GGA-PBE gives MgZn4O5 [I-4m2] (-1.5% biaxial strain in the (100) plane) an effective mass of electrons of 0.19 m_0. PBE+U predicts that GdRu$_{4}$Sn$_{6}$ [I$\bar{4}$2m] has a largest on-site spin moment of 6.920 μ_B. GGA-PBEsol gives ilmenite-type LiAsO3 [R-3] (+0.8% biaxial strain in the (0001) plane) a strain energy of 1.323 meV per atom and an average in-plane stress (tensile positive) of 3.220 GPa. GGA-PBE gives alpha-Si$_{3}$N$_{4}$ [P31c] (+2.4% biaxial strain parallel to (11$\bar{2}$0), zero out-of-plane strain) (remark: doubtful) a strain energy of 19.50 meV per atom. HSE06@PBE gives ZrGeTe4 [Cmc21] (+0.75% shear strain between [100] and [001]) a calculated band gap E$_{g}$ of 0.7 eV. As measured, unstrained ZrGeTe4 (Cmc21) has a band gap of 0.5 eV (photoresponse onset). PBE+U predicts that BaFe3Mn4O12 [Im-3] has a volume per atom of 11 Å^3/atom. PET-MAD-S 1.6 (machine-learned potential) gives Na$_{6}$CSe [P$\bar{6}$m2] a volume per atom of 22 Å^3/atom. GGA-PBE gives Pb$_{2}$FeNbO$_{6}$ [P4/mmm] (under biaxial strain of -0.5% in the (100) plane) a total magnetic moment per atom of 0.4 μB per atom. GGA-PBEsol predicts that AlNiZn [Imma] (pressurized to 3 GPa) has an electronic DOS in a window of about ±0.2 eV centered on the Fermi energy of 0.319 states/eV per atom. PET-MAD-S 1.6 (machine-learned potential) predicts that RbTi$_{2}$CP [P4mm] has an E$_{f}$ of -0.6 eV atom⁻¹. r2SCAN meta-GGA gives L10 PdAu (remark: doubtful: the average over energy may be far from the value at the Fermi level itself, and can even change the other way) an electronic DOS in a window of about ±0.4 eV centered on the Fermi energy of 0.635 states/eV per atom. r2SCAN meta-GGA gives a 2D slab of BiSb$_{3}$Se$_{3}$Te$_{3}$ a conduction band minimum below the vacuum level of 4.6 eV. GGA-PBE gives Ti$_{2}$MoPtSi$_{4}$ [Pm] (under biaxial strain of +3% in the (001) plane) (remark: doubtful: the average over energy may be far from the value at the Fermi level itself, and can even change the other way) an electronic DOS in a window of about ±0.2 eV centered on the Fermi energy of 0.673 states/eV per atom. rigid-ion Morse (force field) predicts that cubic BaTiO3 [Pm-3m] (+0.8% biaxial strain in the (110) plane) has a volume per atom of 13 Å^3/atom. In experiments on unstrained BaTiO3 (Pm-3m), the volume is 12.89 Å³/atom (diffraction). MACE-MPA-0 (machine-learned potential) predicts that Ba$_{3}$SrO$_{2}$I$_{4}$ [Cm] has a volume per atom of 36 Å^3/atom. PET-OMat-S (machine-learned potential) gives K$_{2}$PtC$_{2}$ [P$\bar{3}$m1] (under uniaxial strain of +1% in the [11$\bar{2}$0] direction) a volume per atom of 25 Å^3/atom.